{"compound": "scheelite-type ScVO4", "space_group": "I41/a", "experimental value": "ScVO4 (I41/amd): optical gap = 3.49 eV (77 K, lowest band of the luminescence excitation spectrum)", "method": "HISS", "calculated lowest direct bandgap [eV]": 4.947}
{"compound": "AgHg2InTe4", "space_group": "I-42m", "method": "HSE", "calculated lowest direct bandgap [eV]": 0.432}